Simulation summary

PBE gives oxygen substituting for nitrogen (site 2 of 3) in Ti7CN6 (R-3m, #166) (with 16.7% oxygen) a mean density of states in a window of roughly ±0.4 eV centred on EF of 0.415 states/eV per atom. r²SCAN+rVV10 predicts that B2 AgSc has a mean density of states in a window of roughly ±0.2 eV centred on EF of 0.689 states/eV per atom and an average Fermi velocity of 5.385 10⁵ m/s. PBE predicts that Sr4Se3S (Pm-3m) has a mean clamped-ion dielectric constant of 5.051, a static refractive index n(0) averaged over directions of 2.247 and a birefringence (ne − no) of 0.000. PBE predicts that the (110) surface of Si3C2Ge (C2221, #20) (13.6-Å-thick slab) has an electron affinity (EA) of 4.16 eV. PBE predicts that the (100) surface of PbSiGe2 (Pmn21, #31) (8.4-Å-thick slab) has an average distance from each atom to its closest neighbor of 2.515 Å, a slab thickness d between the centres of the outermost atoms of 7.380 Å and a minimum atomic pair distance r_min of 2.405 Å. HSEsol predicts that cubic strontium titanate has a theoretical max. energy gap near EF of 3.264 eV and a theoretical energy separation between the highest filled and lowest empty states of 3.264 eV. Experiment gives it a band gap of 3.26 eV (perovskite). PBEsol predicts that the (010) surface of SnMgO2 (P21/m, #11) (3.5-Å-thick slab) has a theoretical lowest direct bandgap of 1.761 eV. PBEsol gives awaruite (Ni3Fe) a mean density of states in a window of roughly ±0.4 eV centred on EF of 0.868 states/eV per atom, a spin polarisation near the Fermi level of -57.78 % and a maximum site-projected spin moment of 2.832 μB. Experimentally, it has an ordered moment of 2.75 μB (for Fe, neutron diffraction).